| Formula | Symmetry | System | Functional | Remark | Volume [Å³ per atom] | measured |
|---|---|---|---|---|---|---|
| Cs3NaSe4 | Immm | - | DFT (PBEsol) | - | 38 | - |
| Pt₄S₃Se₃Te₂ | Cm | - | rev-vdW-DF2 | - | 21 | - |
| Ir₂CoPdSi₂ | P3m1 | - | HSEsol | doubtful | 13 | - |
| Ag₃NbSeTe₃ | Ima2 | Cm ordered phase, 42% dissimilar pairs | DFT (PBEsol) | - | 30 | - |
| 4H-ZnS | P63mc | -2% uniaxial strain along [1-100] | r2SCAN meta-GGA | - | 19 | unstrained ZnS (4-layer polytype, P63mc): volume 19.81 Å³/atom (diffraction) |
| Li₃NbS₂Se₂ | Cmm2 | - | r2SCAN meta-GGA | - | 29 | - |
| YCuAl₄Ge₂ | R3̄m | - | vdW-DF | - | 20 | - |
| In₃Al₂P₅ | R3m | -3% biaxial strain parallel to (112̄0) | PET-OMat-S (machine-learned potential) | - | 23 | - |
| GeC (germanium carbide) | R3̄m | - | DFT (PBEsol) | - | 12 | - |
| Ba₅Bi₂OTe | P4/mmm | - | SCAN | - | 39 | - |
| Co5CuAl4 | P4/mmm | at 2.5 GPa | CHGNet 0.3.0 (machine-learned potential) | - | 11 | - |
| delafossite CuCoO2 | R-3m | - | DFT (PBEsol) | - | 10 | volume 10.05 Å³/atom (diffraction) |
| KNaPo | P4/nmm | - | HSE06 hybrid DFT | - | 38 | - |
| Co₃In₂ | P4/mmm | - | DFT (PBEsol) | - | 14 | - |
| WCu | Pmma | - | vdW-DF3-opt1 | - | 14 | - |
| C₂H₃AuClN | P2₁/m | pressurized to 1.5 GPa | rVV10 | - | 13 | - |